| Formula | Symmetry | Case | Functional | Result | lab value |
|---|---|---|---|---|---|
| rhombohedral BaIn2PbCl6 | R3, no. 146 | - | DD-RSH-CAM | calculated direct band gap 4.920 eV | - |
| tetragonal Sr4SbTe2Cl | I4/mmm, no. 139 | +1.2% biaxial strain in the (100) plane | HSE06 | calculated direct band gap 1.842 eV | - |
| In3GaAs4 | P-4m2 | - | HSE06 | calculated direct band gap 0.468 eV | In3GaAs4 (alloy, F-43m): band gap 0.57 eV (13 K, photoluminescence) |
| tetragonal RaAuSeF | P4/nmm, no. 129 | - | HSE06 | calculated direct band gap 1.076 eV | - |
| NaZnSb | P-6m2 | - | HSE06 | calculated direct band gap 1.238 eV | - |
| trigonal HfPtSSe3 | P3m1, no. 156 | +4.5% biaxial strain in the (0001) plane | LDA (VWN) | calculated direct band gap 0.750 eV | - |
| rhombohedral LaScIn2O6 | R-3, no. 148 | -1.6% uniaxial strain along [11-20] | HSE06 | calculated direct band gap 4.567 eV | - |
| tetragonal LaScCu2O2Te2 | P4mm, no. 99 | - | vdW-DF-cx | calculated direct band gap 0.872 eV | - |
| Al2TaNbO8 | Immm | - | LDA | calculated direct band gap 1.572 eV | - |
| tetragonal ordered Mg0.75Zn0.25O | P4/nmm, no. 129 | -2.25% biaxial strain in the (001) plane | MVS | calculated direct band gap 4.847 eV | - |
| tetragonal ordered Hg0.2Zn0.8Te | I-4m2, no. 119 | at 6 GPa | PBEsol | calculated direct band gap 1.075 eV | - |
| orthorhombic calcium indate (CaIn2O4) | Cmcm, no. 63 | - | evGW0@PBEsol | calculated direct band gap 3.227 eV | CaIn2O4 (orthorhombic, Pnma): band gap 3.88 eV (powder, diffuse reflectance) |
| orthorhombic Pb3SeTe2 | Immm, no. 71 | -1% biaxial strain in the (001) plane | LC-ωPBE | calculated direct band gap 4.165 eV | - |
| cubic Cs2AuCl | Fm-3m, no. 225 | - | HSEsol | calculated direct band gap 3.829 eV; Hill shear modulus 9.01 GPa; VRH-averaged elastic modulus E 22.54 GPa; single-crystal elastic constant C11 30.27 GPa; single-crystal elastic constant C12 7.56 GPa; single-crystal elastic constant C44 7.71 GPa | - |
| tetragonal MgGa2SiP4 | I-42m, no. 121 | - | HSE06 | calculated direct band gap 2.217 eV | - |
| orthorhombic Ag2ScF5 | Immm, no. 71 | at 1.5 GPa | HSE06 | calculated direct band gap 3.563 eV | - |